trigonal Nb2W2CN3 [P3m1, #156] / r2SCAN+SOC / energy of formation -0.70 eV per atom
monoclinic InGaP2 [Cm, #8] / r2SCAN+SOC (remark: doubtful: it includes the strain energy of another functional's geometry) / energy of formation -0.42 eV per atom
orthorhombic VMoP2 [Pmc2_1, #26] / r2SCAN+SOC / energy of formation -0.76 eV per atom
Li5InO4 [P2/m] / SevenNet-l3i5 (machine-learned potential) / energy of formation -1.79 eV per atom
CsNaSe [P-6m2] / HSE / energy of formation -1.13 eV per atom
tetragonal Y2Ni3P4 [P-4m2, #115] / LDA / energy of formation -1.18 eV per atom
orthorhombic InGa2AlAs4 [Amm2, #38] / SCAN (remark: doubtful: it includes the strain energy of another functional's geometry) / energy of formation -0.40 eV per atom
tetragonal Cs3Au2Cl2Br3 [I4/mmm, #139] / r²SCAN / energy of formation -1.30 eV per atom
trigonal In2AlNSb2 [P3m1, #156] / HSE / energy of formation 0.04 eV per atom
cubic Pt6CuSb [Fm-3m, #225] / GGA-PBEsol / energy of formation -0.15 eV per atom
rhombohedral Ga7P2As4Sb [R3m, #160] / vdW-DF-cx (remark: doubtful: it includes the strain energy of another functional's geometry) / energy of formation -0.28 eV per atom
monoclinic In2Te5 [C2/m, #12] / r2SCAN+D3(BJ) / energy of formation -0.31 eV per atom [measured: In2Te5 (phase not stated): formation enthalpy = -175.3 kJ/mol (298.15 K)]
hexagonal Mn2Pb [P6_3/mmc, #194] / r²SCAN (remark: doubtful) / energy of formation 0.21 eV per atom
orthorhombic Sc2Al3N5 [Imm2, #44] / r2SCAN+rVV10 / energy of formation -1.68 eV per atom
cubic ScPd4Au [F-43m, #216] / r²SCAN / energy of formation -0.49 eV per atom
rhombohedral In4Te3 [R-3m, #166] / r2SCAN+SOC / energy of formation -0.34 eV per atom [measured: In4Te3 (Pnnm): formation enthalpy = -235.5 kJ/mol (powder, 298.15 K, bomb calorimetry of the reaction with Te to InTe)]
LaHf2Ga2 [I4/mmm] / SG4 / energy of formation -0.39 eV per atom
tetragonal CaHfN2 [I4_1/amd, #141] / RPA@r2SCAN / energy of formation -1.58 eV per atom
tetragonal PtNiCu2 [I4/mmm, #139] / vdW-DF2 / energy of formation -0.07 eV per atom
tetragonal Mg2ScZn [P4mm, #99] / LDA / energy of formation -0.12 eV per atom
AgAl3P2Se2 [P-4m2] / LDA / energy of formation -0.57 eV per atom
tetragonal Pt3Cd [P4/mmm, #123] / r²SCAN / energy of formation -0.17 eV per atom
rhombohedral MgCdSe2 [R3m, #160] / HSE / energy of formation -1.08 eV per atom
monoclinic Cd2Si2PSb2As [C2, #5] / SG4 / energy of formation 0.04 eV per atom
tetragonal Ca2AgAu3In2 [P-4m2, #115] / MACE-MPA-0 (machine-learned potential) / energy of formation -0.54 eV per atom
monoclinic ZnHg4SSeTe3 [Cm, #8] / GGA-PBEsol / energy of formation -0.22 eV per atom
hexagonal CaLiP [P6_3/mmc, #194] / rev-vdW-DF2 / energy of formation -1.08 eV per atom
tetragonal WNi6In [P4/mmm, #123] / SCAN (remark: doubtful: it includes the strain energy of another functional's geometry) / energy of formation -0.05 eV per atom
tetragonal SrGaP [P4/nmm, #129] / GGA-PBEsol / energy of formation -0.68 eV per atom
hexagonal Ti3AuN [P6_3/mmc, #194] / PET-OMat-S (machine-learned potential) / energy of formation -0.96 eV per atom
monoclinic Al3InSnO8 [Cm, #8] / GGA-PBEsol / energy of formation -2.43 eV per atom
orthorhombic Hf2NbIrO8 [Cmm2, #35] / LDA (remark: doubtful: it includes the strain energy of another functional's geometry) / energy of formation -2.99 eV per atom